First-principles data

* BaHf2O6Sr [Fm-3m, cubic]: GGA-PBE electron effective mass 0.48 m0
* Ge3S2SeSn3Te3 [Cm, monoclinic]: r2SCAN meta-GGA ΔEf -0.21 eV per atom
* (10-10) ε-NTa surface [P-62m, hexagonal], 16.5-Å-thick slab: DFT-LDA E_vac − EF 4.16 eV; vs observed: NTa (phase not stated): work function 4.3 eV (film, approximate, gate metal)
* ordered Ga0.5Al0.5As [R3m, rhombohedral], magnesium incorporated on the aluminum sublattice (Mg_Al) (site 2 of 2), 1 of 8 replaced: GGA-PBE lattice parameter a 4.074 Å, unit-cell edge length c 40.08 Å, mean distance between the dopant and its 4 nearest neighbours 2.572 Å, ΔV_atom/V_atom 0.897 %
* (110) ordered Sn0.5Si0.5O2 surface [C2221, orthorhombic], 5.1-Å-thick slab: r²SCAN+D3(BJ) VBM depth below vacuum 8.63 eV
* Mo [Im-3m]: GGA-PBE bulk elastic modulus 260 GPa; vs observed: bulk modulus 272 GPa (body-centred cubic, XRD in diamond-anvil cell)
* GeN4Si2 [P21/m, monoclinic], carbon incorporated on the nitrogen sublattice (C_N) (site 3 of 4), 1 of 16 replaced: GGA-PBE total spin magnetic moment of the cell 1 Bohr magnetons, largest on-site spin moment 0.372 Bohr magnetons
* Ga3Al2P5 [Cm], S substituting for P (site 4 of 5), 1 in 15: GGA-PBE lattice parameter a 6.782 Å, b lattice parameter 3.892 Å, unit-cell edge length c 16.03 Å, mean distance between the dopant and its 4 nearest neighbours 2.458 Å, ΔV_atom/V_atom 0.415 %